PET-OMat-S (machine-learned potential) run on Al3P2As [P3m1], on the lattice of Ga3P2As (remark: without LO-TO splitting) finished: ω_max(Γ) = 425 cm-1
DFT (PBE) run on ordered Ge₁.₅Sn₁.₅N₄ [P-6, no. 174], -2.4% biaxial strain in the (0001) plane finished: cell length a = 8.307 Å, lattice parameter c = 3.301 Å, density ρ = 5.774 g/cm³, average nearest-neighbor distance = 1.902 Å, d_min(Ge–first shell) = 1.834 Å, distance from Ge to its farthest first-shell neighbor = 1.910 Å
DFT (PBEsol) run on defect chalcopyrite HgIn2Te4 [I-4] finished: mean atomic volume = 34.2 Å3/atom [expt.: volume 33.81 Å³/atom (diffraction)]
rigid-ion Morse (force field) run on Ba₂ZrSnO₆ [P4/mmm, no. 123] finished: lowest optical-branch frequency at the BZ center (negative for an imaginary mode) = 97.14 cm-1